Ca2Fe2Ni15 (R-3m), (0001) surface
functional: r2SCAN meta-GGA
remark: on the CaNi3 side of (0001), with the saddle 0.43 eV below the gas
barrier to splitting gaseous H2O in r2SCAN: 0.00 eV

La4Al2O9 (P21/c)
functional: r2SCAN+rVV10
mean surface energy of the equilibrium shape: 1.129 J/m²
share of the equilibrium shape on its main form of face: 54 %
flatness of the equilibrium shape: 1.09
elongation of the equilibrium shape: 1.13
sphericity of the equilibrium shape: 0.87
formation energy of a 5 nm particle: -3.512 eV per atom

(310) Nb3Be2B4 surface (C2/m)
functional: r2SCAN meta-GGA
work function: 4.5 eV

Y5Ir2O12 (C2/m)
functional: r2SCAN+rVV10
computed least direct gap: 0.26 eV

(-111) Cu2ZnSnTe2Se2 surface (P1)
functional: r2SCAN meta-GGA
remark: may be polar
surface energy: 0.4 J/m2

Cu6GeWS8 (P63mc)
functional: r2SCAN meta-GGA
bulk modulus: 66 GPa

keithconnite (Pd20Te7), (11-20) slab
functional: r2SCAN meta-GGA
work function: 4.6 eV

MnFeGa (P63/mmc)
functional: r2SCAN meta-GGA
volume: 13 Å³/atom

Hf3Pd3Al2 (P63/mcm)
functional: r2SCAN meta-GGA
density: 10.88 g/cm³
energy above competing phases: 4 meV/atom
cohesive energy: 5.60 eV/atom
states at Fermi level: 0.51 per eV per atom

NpCo2Ge2 (I4/mmm)
functional: r2SCAN meta-GGA
volume: 16 Å³/atom

(100) Nb6PtCu surface (Pm-3)
functional: r2SCAN meta-GGA
surface energy: 2.5 J/m2

SrNb2O6 (strontium metaniobate) (Pbam)
functional: HSE06 hybrid DFT
computed band gap: 4.1 eV
measured: SrNb2O6 (P21/c): band gap = 4.18 eV (powder, UV-vis diffuse reflectance absorption edge)

Sc3CoRu2 (Cmmm)
functional: r2SCAN meta-GGA
bulk modulus: 130 GPa

CePd2Sn3 (Pbcm)
functional: r2SCAN meta-GGA
density: 8.65 g/cm³
energy above competing phases: -1 meV/atom
cohesive energy: 4.35 eV/atom
states at Fermi level: 0.41 per eV per atom

BaNiO2 (Cmcm)
functional: r2SCAN meta-GGA
shear modulus: 31 GPa
Young's modulus: 82 GPa

Ga2GeO5 (P-1)
functional: r2SCAN meta-GGA
density: 5.74 g/cm³
energy above competing phases: 12 meV/atom
cohesive energy: 4.94 eV/atom
measured: Ga2GeO5 (Pnnm): density = 4.98 g/cm³

Li2WF6 (P-31m)
functional: r2SCAN+U
remark: the magnetic order is undecided
largest atomic moment: 0.97 μB
magnetisation: 0.24 T
lead of parallel spins over the best other order: 0.0 meV per magnetic atom

Mn2Ir (Cmcm)
functional: r2SCAN meta-GGA
shear modulus: 101 GPa
Young's modulus: 250 GPa

Y16Al15VO48 (P-1)
functional: r2SCAN0
remark: the magnetic order is undecided
largest atomic moment: 1.50 μB
magnetisation: 0.03 T

(111) LaAsTe surface (Pnma)
functional: r2SCAN meta-GGA
surface energy: 0.6 J/m2

(001) Ti4Zn3Ga surface (Pmmm)
functional: r2SCAN meta-GGA
adsorption energy of F by r2SCAN: -2.152 eV

SrCuScTe3 (Cmcm)
functional: HSE06 hybrid DFT
computed least direct gap: 1.22 eV
computed band gap with spin-orbit coupling: 0.66 eV

Ag7CdCr8Hf8S32 (Fmm2)
functional: r2SCAN meta-GGA
density: 5.41 g/cm³
energy above competing phases: 21 meV/atom
cohesive energy: 4.67 eV/atom
states at Fermi level: 0.21 per eV per atom

Hf5Ge3 (P63/mcm)
functional: DFT (PBEsol)
shear modulus: 81 GPa
Young's modulus: 205 GPa